DFT results

Formula	Space group	Case	Theory	Formation energy [eV per atom]	expt.
Li3NbO3	P3, No. 143	-	r2SCAN meta-GGA	-2.27	-
ZrNb2O7	P2_1/c, No. 14	-	r2SCAN+rVV10	-3.17	-
BiFe3O6	Pc, No. 7	-	r2SCAN+U+rVV10	-1.60	-
diiron nitride	P-1, No. 2	-	r2SCAN meta-GGA	-0.02	Fe2N (ζ orthorhombic, Pbcn): formation enthalpy = -0.013 eV/atom
PdIn2Se4	P2_1/c, No. 14	-	r2SCAN+rVV10	-0.52	-
Pt8ReO4(PO4)(SO4)6	P2, No. 3	-	r2SCAN meta-GGA	-1.07	-
Sr2Si	C2/m	no spin	r2SCAN meta-GGA	-0.31	Sr2Si (Pnma): formation enthalpy = -119.1 kJ/mol, or -0.4115 eV/atom (powder, 298 K, Knudsen effusion mass spectrometry and weight loss)
Si3As4	P-43m, No. 215	-	r2SCAN+rVV10	-0.06	-
ZrTi2O5	P2_1/c, No. 14	-	r2SCAN+U	-3.38	-
Ag2HfSiO5	Pm, No. 6	-	r2SCAN meta-GGA	-2.29	-
HfGeAs2	P4/nmm	-	r2SCAN+rVV10	-0.53	-
NaCaAs	F-43m, No. 216	-	HSE06 hybrid DFT	-0.95	-
CoPd3Cu4	Im-3m, No. 229	-	r2SCAN meta-GGA	-0.03	-
LiSc2S3	P-3m1, No. 164	-	r2SCAN meta-GGA	-2.06	-
CuSnCl3	R3c, No. 161	-	r2SCAN meta-GGA	-0.88	-
platinum(III) oxide	Ama2, No. 40	-	r2SCAN meta-GGA	-0.46	-
BiCoMn2O6	Pbcm, No. 57	-	r2SCAN+U+rVV10	-1.64	-
BaMoS3	Pnma	no spin	r2SCAN meta-GGA	-1.36	-
ThMn2GaSi	I4mm, No. 107	-	r2SCAN meta-GGA	-0.53	-
Mn2FeWO6	P1	-	r2SCAN+U+rVV10	-2.02	-
barium iodide	P4_2/mnm, No. 136	-	r2SCAN meta-GGA	-2.02	BaI2 (Pnma): formation enthalpy = -602 kJ/mol (298 K)
CaLaMo2O7	C2/c, No. 15	-	r2SCAN+U	-2.77	-
Fe2Ga2Ge3	Amm2, No. 38	-	r2SCAN meta-GGA	0.01	-
LaCr3As3	Pnma, No. 62	-	r2SCAN+rVV10	-0.59	-
ZrTa2Ge3	P-1	no spin	r2SCAN meta-GGA	-0.48	-
Cu2GeO5	C2/c, No. 15	-	r2SCAN meta-GGA	-0.96	-
SrTiNb2N5	Immm	-	r2SCAN meta-GGA	-1.30	-
LaBiHfO5	P-4, No. 81	non-spin-polarized	r2SCAN+rVV10	-3.07	-
TiWSn2	P2_1/m, No. 11	-	r2SCAN meta-GGA	0.19	-
VNi3P3	Pbam, No. 55	-	r2SCAN+rVV10	-0.66	-
NiMo2O7	Pbcn	-	r2SCAN+U+rVV10	-1.71	-
W2Fe3Si	P6_3/mmc, No. 194	-	r2SCAN meta-GGA	-0.15	-